{"compound": "Cr2 Cs9 H5 P4", "space_group": "C2/m", "method": "r2SCAN+rVV10", "volume [Å3/atom]": 32}
{"compound": "Ag1 Pa1 Se3", "space_group": "R3c", "method": "r2SCAN+rVV10", "magnetic moment per atom [μB per atom]": 0.0}
{"compound": "Li2FeO3", "space_group": "C2/m", "method": "r2SCAN", "max. atomic moment [μ_B]": 2.99, "volume magnetization μ0M [T]": 0.00, "energy gain of the FM state over the most stable alternative spin configuration [meV per magnetic atom]": -116}
{"compound": "Hg1 Li2 Se4 Sn1", "space_group": "I-42m", "method": "r2SCAN+rVV10", "formation enthalpy [eV/atom]": -0.8}
{"compound": "cementite-type Cr3C", "method": "r2SCAN", "shear elastic modulus [GPa]": 149, "Young's modulus (Y) [GPa]": 356}
{"compound": "Ba1 Mn2 Si2", "space_group": "I4/mmm", "method": "r2SCAN", "computed bandgap [eV]": 0.0}
{"compound": "Cl7 Mn2 Rb3", "space_group": "I4/mmm", "method": "r2SCAN+U+rVV10 fit to orders, Monte Carlo", "Néel temperature from energy mapping [K]": 66, "experiment": "Néel temperature = 64.5 K (Sr3Ti2O7 type, three-dimensional ordering, approximate)"}
{"compound": "ordered CrAs0.5P1.5", "space_group": "P2_1", "method": "r2SCAN", "max. atomic moment [μ_B]": 2.27, "volume magnetization μ0M [T]": 0.00, "energy gain of the FM state over the most stable alternative spin configuration [meV per magnetic atom]": -146}
{"compound": "Al1 Cr1 O7 V1", "space_group": "P-1", "system": "element: Li", "method": "r2SCAN", "average voltage V_ave on Li uptake [V]": 3.05, "theoretical specific capacity for lithium insertion [mAh/g]": 108}
{"compound": "Be1 Se2 Zn1", "space_group": "I-42d", "method": "HSEsol", "computed min. direct gap [eV]": 3.45, "mass density [g/cc]": 4.99, "energy relative to competing phases [meV/atom]": 11}
{"compound": "As2 In2 Sr1", "space_group": "R-3m", "method": "PBE", "magnetic moment per atom [μB per atom]": 0.0}
{"compound": "Ca1 Os3 P3", "space_group": "Fmmm", "method": "r2SCAN+rVV10", "magnetic moment per atom [μB per atom]": 0.0}
{"compound": "I2 O1 Ru1", "space_group": "Immm", "method": "r2SCAN+rVV10", "mass density [g/cc]": 6.30, "energy relative to competing phases [meV/atom]": 52, "cohesive energy (E_coh) [eV/atom]": 3.60, "density of states at the Fermi level [per eV per atom]": 0.11}
{"compound": "CsBaBi", "space_group": "P4/nmm", "method": "PBE", "computed bandgap [eV]": 0.6}
{"compound": "Mg1 Ni2 O4", "space_group": "Imma", "method": "r2SCAN", "computed bandgap [eV]": 0.8}
{"compound": "Co5 Li3 O10", "space_group": "C2/c", "method": "r2SCAN+U", "volume [Å3/atom]": 9}
{"compound": "BiFe3O6", "space_group": "R3", "method": "r2SCAN+U", "formation enthalpy [eV/atom]": -1.5}
{"compound": "Cl1 Ge1 I1", "space_group": "P4mm", "method": "rev-vdW-DF2", "computed bandgap [eV]": 1.0}
{"compound": "Ni2 Ta1 Te3", "space_group": "P2_1/m", "method": "r2SCAN+rVV10", "occupied Ni d-band center [eV]": -1.95}
{"compound": "O3 Re1 Sr1", "space_group": "Pnma", "method": "r2SCAN", "volume [Å3/atom]": 12}
{"compound": "Ba1 Cs1 S6 Ta2", "space_group": "P-6", "method": "HSE06", "computed min. direct gap [eV]": 0.89}
{"compound": "Cr1 Cs2 O3", "space_group": "C2/m", "method": "r2SCAN+U", "formation enthalpy [eV/atom]": -2.0}
{"compound": "CoMnO3(OH)", "space_group": "Pm", "method": "r2SCAN", "max. atomic moment [μ_B]": 2.43, "volume magnetization μ0M [T]": 0.00, "energy gain of the FM state over the most stable alternative spin configuration [meV per magnetic atom]": -32}
{"compound": "double perovskite Sr2HoRuO6", "method": "r2SCAN", "remark": "4f moments left out", "max. atomic moment [μ_B]": 1.60, "volume magnetization μ0M [T]": 0.00, "energy gain of the FM state over the most stable alternative spin configuration [meV per magnetic atom]": -38, "experiment": "ordered moment = 6.66 μB (powder, for Ho, 10 K, neutron diffraction)"}